Calculated properties

TiIrNi2Ge2 in P4mm, no. 99
functional: HSE12s
remark: without LO-TO splitting
highest Γ-point phonon frequency: 309 1/cm

InBN2 in C2/m, no. 12
functional: LDA
remark: doubtful: it includes the strain energy of another functional's geometry
formation enthalpy: -0.27 eV atom⁻¹

NiPt3Te4 in Fmmm, no. 69, +3% biaxial strain in the (001) plane
functional: MACE-MPA-0 (machine-learned potential)
atomic volume: 27.1 Å3/atom

VC in P-6m2
functional: WC
magnetic moment per atom: 0.29 μB/atom

NaCl-type HgSe, at 4.5 GPa
functional: rSCAN
N(E) within ~0.2 eV of E_F: 0.451 states/eV per atom
average electron speed at the Fermi level: 6.391 10⁵ m/s

GeF4 in C2/c
functional: r2SCAN+D3(BJ)
unit-cell parameter a: 8.939 Å
unit-cell parameter b: 4.270 Å
cell length c: 8.193 Å
density: 3.542 g/cm^3
avg. NN distance r_NN: 1.691 Å
lattice parameter β (conventional cell): 117.0 °
expt.: GeF4 (I-43m): density 3.148 g/cm³ (solid)

In3As2Sb in Immm, no. 71
functional: r2SCAN
formation enthalpy: -0.11 eV atom⁻¹

Ag2SnSe2Te in Cmc21, at 1 GPa
functional: HSE06
calculated band gap E_g: 0.87 eV

Sr2UZnO6 in Fm-3m, no. 225
functional: HSE06
calculated smallest direct gap: 3.596 eV

W4Ag in I4/m, no. 87
functional: BEEF-vdW
N(E) within ~0.2 eV of E_F: 0.840 states/eV per atom

SrPb2As2 in P-3m1, no. 164
functional: r2SCAN
atomic volume: 31.2 Å3/atom

PbZrSi2O7 in C2, no. 5
functional: evGW0@PBEsol
calculated smallest direct gap: 5.479 eV

Ti2SiMoC4 in P3m1, no. 156
functional: PBEsol
elastic constant C33: 341.5 GPa
elastic constant C44: 33.58 GPa
ν_H: 0.367
longitudinal wave speed c_L in a polycrystal: 7.727 km/s
aggregate shear-wave velocity V_S: 3.540 km/s
Debye temperature from elastic wave velocities: 517.2 K

BaAuSn3 in I4mm
functional: MACE-MPA-0 (machine-learned potential)
atomic volume: 29.8 Å3/atom
expt.: volume 27.75 Å³/atom (293 K, diffraction)

Sr2BiTaO6 in Amm2
functional: r2SCAN
average electron effective mass: 0.90 m0

TaSn2Pt2S10 in C2/m, no. 12
functional: SCAN+rVV10
remark: doubtful: it includes the strain energy of another functional's geometry
formation enthalpy: -0.62 eV atom⁻¹

MnCu3Te4 in P-43m, no. 215
functional: PBEsol+DMFT
maximum PM-phase persistent d-shell moment: 3.145 μB
largest instantaneous d-electron local moment: 3.440 μB

AgAu2In in Cmc21, no. 36
functional: r2SCAN
atomic volume: 18.9 Å3/atom

BaO6 in C2/c, no. 15, +1.2% shear strain between [001] and [010]
functional: PBEsol
N(E) within ~0.4 eV of E_F: 0.729 states/eV per atom
E(ε) − E(0): 0.028 meV atom⁻¹
shear component of the stress tensor: 0.216 GPa

Hf4NiSb in P4/mcc, no. 124
functional: PBEsol+DMFT
maximum PM-phase persistent d-shell moment: 0.060 μB
largest instantaneous d-electron local moment: 1.075 μB
quasiparticle mass enhancement factor m*/m_b: 1.034

Sc2GaF9 in P-3m1, no. 164, -2.4% uniaxial strain along [0001]
functional: GLLB-SC
calculated smallest direct gap: 11.40 eV

Ti3Ir in Fm-3m
functional: r2SCAN
remark: not the ground state
total energy with respect to the Pm-3n structure: -8.20 meV atom⁻¹
ν_H: 0.292
longitudinal wave speed c_L in a polycrystal: 5.554 km/s
aggregate shear-wave velocity V_S: 3.012 km/s
Debye temperature from elastic wave velocities: 399.7 K
expt.: Ti3Ir (Pm-3n): Debye temperature 238 K (calorimetric, specific heat)

Heusler Mn2VAl in Fm-3m
functional: PBEsol
remark: doubtful
N(E) within ~0.2 eV of E_F: 0.728 states/eV per atom
average electron speed at the Fermi level: 2.188 10⁵ m/s
spin polarisation of the electronic states near the Fermi level: -91.37 %
maximum local spin moment: 1.305 μB
expt.: ordered moment 1.5 μB (for Mn, give or take 0.3, by neutron diffraction)

AuSn4P2 in C2/m, no. 12
functional: PBEsol
N(E) within ~0.2 eV of E_F: 0.330 states/eV per atom

Ca2BiI in R-3m, no. 166, on the lattice of Sr2BiI
functional: r2SCAN
avg. NN distance r_NN: 3.359 Å
Ca-site bond length averaged over the 6 nearest neighbours: 3.475 Å

Ca2LaAg2Ga7 in R-3m
functional: PBEsol
N(E) within ~0.4 eV of E_F: 0.377 states/eV per atom

R-Nb2O5
functional: HSE06
atomic volume: 13.9 Å3/atom
expt.: volume 14.64 Å³/atom (diffraction)

ScNbO4 in Cmmm, no. 65
functional: PBEsol
harmonic average of the effective mass of holes over crystal directions: 2.071 m0
G_H: 92.24 GPa
Hill Young's modulus E_H: 239.7 GPa
ν_H: 0.299
longitudinal wave speed c_L in a polycrystal: 8.236 km/s

NaNdO2 in R-3m, no. 166
functional: PBEsol
density: 5.615 g/cm^3
avg. NN distance r_NN: 2.404 Å
unit-cell parameter a: 3.514 Å
cell length c: 16.52 Å
Na-site bond length averaged over the 6 nearest neighbours: 2.564 Å

TiAuTl2 in P4/mmm
functional: r2SCAN
density: 13.21 g/cm^3
avg. NN distance r_NN: 3.044 Å
unit-cell parameter a: 4.444 Å
cell length c: 4.159 Å
Tl-site bond length averaged over the 12 nearest neighbours: 3.077 Å

V5Al4 in I4/mmm, +1% biaxial strain in the (110) plane
functional: r2SCAN
N(E) within ~0.2 eV of E_F: 0.528 states/eV per atom
E(ε) − E(0): 2.156 meV atom⁻¹
⟨σ_∥⟩ (tension positive): 2.517 GPa

La2Fe17 in R-3m, no. 166, -1% biaxial strain in the (0001) plane
functional: PBEsol
N(E) within ~0.4 eV of E_F: 1.424 states/eV per atom
spin polarisation of the electronic states near the Fermi level: -4.06 %
maximum local spin moment: 2.407 μB
E(ε) − E(0): 1.637 meV atom⁻¹
⟨σ_∥⟩ (tension positive): -1.968 GPa